Calculated properties

## TiS2 [R-3m]
r2SCAN+D3(BJ) results
unit-cell edge length a: 3.404 Å
unit-cell parameter c: 18.67 Å
mass per unit volume: 2.978 g/cc
mean nearest-neighbour distance: 2.416 Å
min. Ti–1NN distance: 2.416 Å
maximum first-shell bond length around titanium: 2.416 Å
measured: TiS2 (P-3m1): density = 3.22 g/cm³ (approximate)

## Nb3Ru [Cmcm], biaxially strained by +2% in the (001) plane
r2SCAN+rVV10 results
DOS near EF (about ±0.2 eV): 0.564 states/eV per atom

## MoMnIrGe [F-43m]
PBEsol results
remark: doubtful
elastic stiffness coefficient c12: 196.8 GPa
elastic stiffness coefficient c44: 120.4 GPa
maximum spin magnetic moment on a single atom: 2.655 μB
Poisson's ratio (Voigt–Reuss–Hill average): 0.322
speed of sound (longitudinal, polycrystalline): 5.490 km s⁻¹
shear sound speed (polycrystalline): 2.815 km s⁻¹

## SnV2S6 [C2/m], ferromagnetic configuration
rev-vdW-DF2 results
magnetic moment: 0.1 μ_B/atom

## PbCdS2 [P3m1]
r2SCAN results
mean atomic volume: 30 Å³/atom

## SrSi4O9 [C2]
HISS results
B0: 164 GPa

## ZnS [P6_3mc], -1.2% axial strain in the [11-20] direction
PBEsol results
hole effective mass (harmonic mean over directions): 0.421 m₀
elastic strain energy: 0.959 meV atom⁻¹
uniaxial stress (+ tensile, − compressive): -1.213 GPa
measured: unstrained ZnS (phase not stated): hole mass = 0.59 m_e

## Sc4CoNi3Ga8 [Cm]
r2SCAN results
average distance from the Sc site to its first coordination shell: 3.010 Å

## Cu3NO4 [P-3m1]
r2SCAN+D3(BJ) results
remark: doubtful: the gap is so narrow that the bands may be inverted
hole effective mass (harmonic mean over directions): 2.804 m₀

## PtCo2Ni2Al5 [R3m]
r2SCAN results
remark: doubtful
magnetic moment: 0.3 μ_B/atom

## Sr2FeO3H [Immm]
r2SCAN results
B0: 107 GPa

## TiReAs2 [Pmc2_1]
r2SCAN results
mean atomic volume: 16 Å³/atom

## Zn3Ga2Se6 [R3], biaxially strained by -1% in the (10-10) plane
r2SCAN results
mean atomic volume: 24 Å³/atom

## AgSn2Sb [R-3m], biaxially strained by -1% in the (0001) plane
r2SCAN results
out-of-plane strain normal to (0001): 1.488 %

## SrNiCuAu [Pm], biaxially strained by -0.5% in the (100) plane
HSE06 results
theoretical bandgap: 0.0 eV

## Li2Ba2AsBi [Pmma]
vdW-DF-C09 results
remark: doubtful: it includes the strain energy of another functional's geometry
total energy with respect to the P-6m2-ordered phase: 2.375 meV atom⁻¹

## Hf3SnSe8 [R-3m]
LDA results
reflectivity at 589 nm: 35.26 %
refractive index at 589 nm: 2.945
extinction coefficient at 589 nm: 1.623
refractive index at 193 nm: 1.825
extinction coefficient at 193 nm: 2.226

## Ta3WTi2C6 [P-3m1], +0.5% uniaxial strain along [11-20]
optB88-vdW results
DOS near EF (about ±0.4 eV): 0.335 states/eV per atom

## C26H26Br2N2S3 [P-1]
MS0 results
remark: doubtful: it includes the strain energy of another functional's geometry
heat of formation: -0.1 eV/atom

## Ta3Nb2Rh [P4/mmm]
LDA results
remark: doubtful: it includes the strain energy of another functional's geometry
heat of formation: -0.2 eV/atom

## Pt7Ni [Fm-3m], -3% axial strain in the [111] direction
mBEEF results
DOS near EF (about ±0.2 eV): 1.438 states/eV per atom
spin polarization P close to the Fermi level: -27.02 %
maximum spin magnetic moment on a single atom: 1.145 μB

## LaYCu2Si2 [P-3m1]
SevenNet-0 (machine-learned potential) results
mean atomic volume: 20 Å³/atom

## POI3 [Pmn2_1], ε = +1.5% along [001], all other strain components zero
PBEsol+D3 results
remark: doubtful: it relaxed to a cell whose proportions differ from the given one's by over 8%
uniaxial stress (+ tensile, − compressive): 0.177 GPa

## α-quartz SiO2 [P3_221]
CHGNet 0.3.0 (machine-learned potential) results
mean atomic volume: 14 Å³/atom
measured: volume = 12.56 Å³/atom (298 K, diffraction)